{"compound": "MnI2", "space_group": "P-3m1", "system": "on the r2SCAN+U+rVV10 structure", "method": "mBJ", "theoretical bandgap energy [eV]": 2.10, "expt.": "MnI2 (P-3m1): band gap = 4.4 eV (film, 1 layer, scanning tunnelling microscopy and spectroscopy)"}
{"compound": "monoclinic NaV2O4", "space_group": "C2/c", "method": "SCAN", "lattice parameter a [angstrom]": 11.664, "length of lattice vector b [angstrom]": 5.770, "lattice parameter c [angstrom]": 5.091, "lattice parameter β [degrees]": 108.46}
{"compound": "cubic Zr3Al", "space_group": "Pm-3m", "method": "B3LYP", "net magnetic moment μ [μB per atom]": 0.00}
{"compound": "monoclinic Tl2Hg3S4", "space_group": "C2/c", "system": "after r2SCAN+rVV10 structural relaxation", "method": "LC-ωPBE", "theoretical lowest direct bandgap [eV]": 6.68}